When a sheet of Zn3GeSSe2Te is calculated with DFT-PBE, the EA is 3.65 eV.

We ran PBE+D3(BJ) on ReSSe (R3m) and found that its cell volume per atom is 17.9 Å³ per atom.

In the lab, unstrained FeNi (P4/mmm) shows a volume of 11.49 Å³/atom (diffraction). When tetrataenite (FeNi) (-1% biaxial strain in the (001) plane) is calculated with SevenNet-l3i5 (machine-learned potential), the cell volume per atom is 11.2 Å³ per atom.

When TiSiO4 (F-43m) is calculated with MACE-MPA-0+D3(BJ) (machine-learned potential), the isotropic shear modulus μ (Hill approximation) is 25.99 GPa, the VRH-averaged elastic modulus E is 72.11 GPa, the C11 is 127.8 GPa, the C12 is 95.69 GPa, the C44 is 35.93 GPa and the Hill-averaged Poisson ratio is 0.387.

We ran DFT (r2SCAN) on Ba2PbTiO6 (P4/mmm) (at 8 GPa) and found that its electron band mass is 0.30 mₑ.

In experiments on unstrained TiO2 (α), the density is 4.14 g/cm³. When TiO2 (Pnma) (+3% biaxial strain in the (001) plane) is calculated with DFT-PBE, the a-axis lattice constant is 6.157 Å, the length of lattice vector b is 3.885 Å, the c-axis length is 8.630 Å, the density ρ is 2.570 g/cm3, the mean distance to the closest neighbouring atom is 1.863 Å and the minimum first-shell distance around Ti is 1.820 Å.

We ran MACE-MPA-0 (machine-learned potential) on Sn4S7Se (R3m) and found that its C44 is 22.37 GPa.

When CaCuO2 (P4/mmm) is calculated with DFT (r2SCAN), the density of states within about 0.2 eV of the Fermi energy is 0.172 states/eV per atom, the Fermi-surface average of vF is 6.824 10⁵ m/s, the isotropic shear modulus μ (Hill approximation) is 74.24 GPa, the VRH-averaged elastic modulus E is 188.7 GPa, the C11 is 332.2 GPa and the C12 is 160.9 GPa.

When AlGa3As4 (Amm2) (at 4 GPa) is calculated with GFN1-xTB (tight binding) (remark: without LO-TO splitting), the highest-frequency Γ mode without LO–TO splitting is 353 cm⁻¹.

We ran GFN1-xTB (tight binding) on Al4GaInP6 (C222) (+1.5% uniaxial strain along [010], other dimensions held) and found that its strain energy is 1.556 meV per atom and its uniaxial stress (+ tensile, − compressive) is 1.465 GPa.

When PbCsCl2Br perovskite (P4/mmm) (-3% uniaxial strain along [100]) is calculated with revPBE, the electron band mass is 0.21 mₑ.

As measured, HgS (P3221) has a C11 of 35.36 GPa (α (cinnabar), single crystal, constant electric field), a C12 of 7.02 GPa (α (cinnabar), single crystal, constant electric field) and a C13 of 8.66 GPa (cinnabar, single crystal). When cinnabar (HgS) (P3221) is calculated with DFT-PBEsol, the isotropic shear modulus μ (Hill approximation) is 16.26 GPa, the VRH-averaged elastic modulus E is 39.35 GPa, the C11 is 39.03 GPa, the C12 is 6.37 GPa and the C13 is 16.18 GPa.

We ran rev-vdW-DF2 on GeSb2S4 (I-4m2) and found that its cell volume per atom is 23.1 Å³ per atom.

When YScO3 (P3m1) is calculated with SevenNet-0 (machine-learned potential), the cell volume per atom is 12.7 Å³ per atom.

Experimentally, Zn3Mn (α) has an ordered moment of 2.5 μB (for Mn, neutron diffraction). We ran DFT-PBE on Zn3Mn (P4/mmm) and found that its density of states within about 0.4 eV of the Fermi energy is 0.417 states/eV per atom and its maximum site-projected spin moment is 2.688 Bohr magnetons.

When GaIn4ScN6 (P3m1) (+0.5% biaxial strain in the (0001) plane) is calculated with SevenNet-0 (machine-learned potential), the cell volume per atom is 15.2 Å³ per atom.

We ran LAK on SiSn (P63mc) (at 2 GPa) and found that its cell volume per atom is 27.5 Å³ per atom.

We ran DFT-PBE on Ni3Pd2Co3 (Pm) and found that its density of states within about 0.2 eV of the Fermi energy is 1.291 states/eV per atom, its electron spin polarization in an energy window around EF is -77.13 % and its maximum site-projected spin moment is 1.859 Bohr magnetons.

We ran DFT (r2SCAN) on HfSi2O6 (C222) (remark: doubtful) and found that its hole effective mass mh* harmonically averaged over directions is 2.249 mₑ.

When SnSiO4 (P2) (+3% uniaxial strain along [100]) is calculated with DFT-PBEsol, the cell volume per atom is 14.1 Å³ per atom.

We ran DFT-PBE on ZrHfO4 (P21/c) and found that its hole effective mass mh* harmonically averaged over directions is 1.883 mₑ.

When Ga2Zn (Fm-3m) is calculated with rev-vdW-DF2, the ΔHf is 0.03 eV atom⁻¹.

When Al2GaScN4 (Pm) (+1.6% biaxial strain in the (001) plane) is calculated with DFT-PBE, the lowest zone-centre optic mode frequency (negative when imaginary) is 156.1 cm⁻¹, the mean high-frequency relative permittivity is 5.608 and the long-wavelength index of refraction (isotropic average) is 2.368.

We ran DFT-PBEsol on Al6Ni3Rh2Pt (Pmm2) and found that its a-axis lattice constant is 2.889 Å, its length of lattice vector b is 5.839 Å, its c-axis length is 9.042 Å, its density ρ is 8.044 g/cm3, its mean distance to the closest neighbouring atom is 2.528 Å and its minimum first-shell distance around Rh is 2.538 Å.